DFT results

When ZnInGaSe2STe [P1] is calculated with r²SCAN, the hole mass (harmonic mean over directions) is 0.362 m_e, the highest zone-centre vibration of the computed cell is 320.6 cm⁻¹ and the energy of mixing from ZnInGaSe3Te and ZnInGaS3Te in the P1 structure is 1.871 meV/atom.
We ran PBEsol+SOC on Au$_{4}$V$_{3}$Nb [I4/mmm] (remark: doubtful: it includes the strain energy of another functional's geometry) and found that its energy of mixing from NbAu and VAu in the P4/mmm structure is 51.52 meV/atom.
We ran GGA-PBEsol on ordered Sn$_{0.4}$Si$_{0.2}$Ge$_{0.4}$ [Cm] and found that its formation energy is 0.08 eV per atom.
When SrGeF$_{6}$ [R-3] is calculated with GGA-PBEsol, the shear modulus (Hill average) is 10.87 GPa, the Young's modulus (Hill average) is 19.48 GPa, the elastic constant C11 is 18.48 GPa, the elastic constant C12 is -10.80 GPa and the elastic constant C13 is 4.89 GPa.
We ran HSE03 on RhNiZn2 [P4/mmm] and found that its lowest optical phonon at the zone centre (negative if imaginary) is 93.63 cm⁻¹.
We ran MACE-MPA-0+D3(BJ) (machine-learned potential) on InGaAl3P5 [Imm2] and found that its shear modulus (Hill average) is 40.18 GPa, its Young's modulus (Hill average) is 105.2 GPa, its Poisson's ratio (Hill average) is 0.309, its Vickers hardness (empirical estimate) is 6.068 GPa, its longitudinal speed of sound in a polycrystal is 6.659 km/s and its transverse speed of sound in a polycrystal is 3.498 km/s.
We ran PET-OMAD-S (machine-learned potential) on NbP2 [C2/m] and found that its lowest optical phonon at the zone centre (negative if imaginary) is 158.5 cm⁻¹.
When Pt [Fm-3m] (+2.25% biaxial strain in the (111) plane) is calculated with LDA (VWN), the density of states within about 0.2 eV of the Fermi level is 1.764 states/eV per atom, the mean Fermi velocity is 4.242 10⁵ m/s, the Drude plasma energy (mean over directions) is 8.744 eV, the Drude plasma energy (in the basal plane) is 8.394 eV, the Drude plasma energy (along c) is 9.404 eV and the resistivity times mean free path, ρλ (mean over directions) is 3.665 10⁻¹⁶ Ω m². Measurements on unstrained Pt (Fm-3m) find a plasma energy of 5.1 eV and a plasma energy of 5.15 eV (Drude fit by eye to infrared optical constants).
When ZnSiN$_{2}$ [R3m] is calculated with HSE, the calculated band gap is 2.02 eV.
We ran r²SCAN on ordered Sc$_{0.5}$In$_{0.5}$N [I4$_{1}$/amd] (at 10 GPa) and found that its change in volume is -4.479 %.
When ordered K$_{2}$RbAu$_{2}$Br$_{0.5}$Cl$_{0.5}$ [I-4m2] is calculated with PBEsol+D3(BJ), the hole mass (harmonic mean over directions) is 0.266 m_e.
When Y$_{3}$AsS$_{2}$ [P-3m1] (on the lattice of Sc3AsS2) is calculated with r²SCAN, the resistivity times mean free path, ρλ (along c) is 17.46 10⁻¹⁶ Ω m².
We ran GGA-PBEsol on AgMgRbTe$_{2}$ [I-4m2] and found that its long-wavelength refractive index (mean over directions) is 2.521.
We ran HSE on InCu$_{4}$Mn [F-43m] (remark: without LO-TO splitting) and found that its highest zone-center phonon frequency is 304 cm⁻¹.
When NiCoIn$_{2}$Sb$_{2}$ [R3m] (+1% biaxial strain in the (10-10) plane, other dimensions held) is calculated with r²SCAN, the lowest optical phonon at the zone centre (negative if imaginary) is 74.77 cm⁻¹.
When Pt$_{2}$TiSe$_{5}$Te [Cm] (at 1.5 GPa) is calculated with rVV10, the lowest optical phonon at the zone centre (negative if imaginary) is 41.80 cm⁻¹.
We ran GGA-PBEsol on ordered In$_{0.6}$Al$_{0.4}$P [Imm2] and found that its longitudinal speed of sound in a polycrystal is 5.599 km/s, its transverse speed of sound in a polycrystal is 3.061 km/s and its elastic Debye temperature is 356.1 K.
We ran HSE on AgMgY$_{4}$ [P4/mmm] (remark: doubtful: it includes the strain energy of another functional's geometry) and found that its formation energy is -0.12 eV per atom.
We ran mBJ on ordered MgSn$_{0.5}$Si$_{0.5}$O$_{3}$ [R3] (remark: doubtful) and found that its hole mass (harmonic mean over directions) is 2.610 m_e.
We ran DD-RSH-CAM on ordered In$_{0.5}$Al$_{0.5}$Sb [P-4m2] and found that its calculated band gap is 0.89 eV.
When LaHS$_{2}$ [P2$_{1}$/m] is calculated with DFT-LDA, the mean electron effective mass is 2.20 electron masses.
When ZnNS$_{3}$ [C2/m] is calculated with r2SCAN+D3(BJ), the formation energy is 0.07 eV per atom.
When NaCsSe [P-6m2] is calculated with AM05, the formation energy is -0.99 eV per atom.
We ran r²SCAN on ordered NaAuBaTe$_{0.5}$Se$_{1.5}$ [P1] and found that its mean electronic relative permittivity is 5.241 and its long-wavelength refractive index (mean over directions) is 2.289.